Simulation summary

orthorhombic RbCuO2(100) surface (space group Cmcm), 4.9 Å film | vdW-DF3-opt2 | ionization potential (IP) 3.15 eV
trigonal ordered Cs0.5K0.5CdP(11-20) surface (space group P-3m1), 8.8 Å film | r2SCAN | ionization potential (IP) 3.63 eV
YWN3 (space group Ama2), (010) surface, 7.2 Å film | r2SCAN | ionization potential (IP) 4.85 eV
orthorhombic LiCaAs(001) surface (space group Pnma), 15.7 Å film | LDA | ionization potential (IP) 2.86 eV
orthorhombic CdZn2Te3(010) surface (space group Imm2), 6.6 Å film | HISS | ionization potential (IP) 6.03 eV
orthorhombic Pb3S2Se(100) surface (space group Immm), 10.5 Å film | LAK | ionization potential (IP) 4.50 eV
orthorhombic copper germanium sulphide (Cu2GeS3) (space group Fdd2), (010) face, 11.2 Å film | HSE06 | ionization potential (IP) 5.75 eV
orthorhombic BaScAgS2Se(110) surface (space group Cmcm), 3.8 Å film | vdW-DF-C09 | ionization potential (IP) 4.20 eV
cubic RhAsS(001) surface (space group P213), 11.5 Å film | r2SCAN+D3(BJ) | ionization potential (IP) 5.17 eV
orthorhombic dicopper tin trisulfide (Cu2SnS3) (space group Fdd2), (010) face, 11.4 Å film | HSE06 | ionization potential (IP) 5.54 eV [observed: Cu2SnS3 (Cc): ionisation energy = 5.18 eV (powder, photoemission yield spectroscopy)]
trigonal NaLi2LaP2(11-20) surface (space group P-3m1), 6.4 Å film | r2SCAN | ionization potential (IP) 3.87 eV
tetragonal InAl2As2Sb(100) surface (space group I-4m2), 6.3 Å film | HSE03 | ionization potential (IP) 5.20 eV